Calculated properties

WTi4C5 (P-6m2) was studied in MACE-MPA-0 (machine-learned potential), where its heat of formation equals -0.3 eV per atom.
Within r2SCAN meta-GGA, cubic barium fluoride (Fm-3m) (initially C2/m) is found to have a cell volume per atom of 20 Å³ per atom. In the lab, BaF2 (Fm-3m) shows a volume of 19.86 Å³/atom (diffraction).
Within DFT (PBEsol), TaNi (P4/nmm) (-0.75% equibiaxial strain in (001)) (remark: without LO-TO splitting) is found to have a highest-frequency Γ mode without LO–TO splitting of 228 cm-1.
Na3AgBr3I (Cm) was studied in r2SCAN meta-GGA (remark: doubtful), where its orientationally averaged effective hole mass (harmonic average) equals 3.236 m0.
Within DFT-LDA, Al3BP2As2 (Pmm2) (remark: without LO-TO splitting) is found to have a highest-frequency Γ mode without LO–TO splitting of 607 cm-1.
Within CAM-B3LYP, Ag2ScBO4 (I-4) is found to have a calculated smallest direct gap of 6.153 eV.
Within HSE06 hybrid DFT, SrPb5Te6 (C2/m) is found to have a crystallographic density D_x of 7.428 g/cm^3, a mean NN distance of 3.254 angstrom, an a-axis lattice constant of 8.029 angstrom, a unit-cell edge length b of 13.90 angstrom, a lattice parameter c of 8.026 angstrom and a conventional unit-cell parameter β of 109.5 °.
Within HSE06 hybrid DFT, TaGe2 (Fddd) is found to have a cell volume per atom of 16 Å³ per atom. In experiments on TaGe2 (P6222), the volume is 15.79 Å³/atom (diffraction).
Within r2SCAN meta-GGA, Hg2SnGeAs4 (I-42m) is found to have a cell volume per atom of 27 Å³ per atom.
SrCaNI (P-3m1) was studied in PET-MAD-S 1.6 (machine-learned potential), where its bulk modulus K equals 48 GPa.
RbK2InCl4 (P2/m) was studied in mBJ, where its calculated E_g equals 4.4 eV.
Within r²SCAN+SOC, BaSrRhGe (R3m) is found to have a heat of formation of -0.6 eV per atom.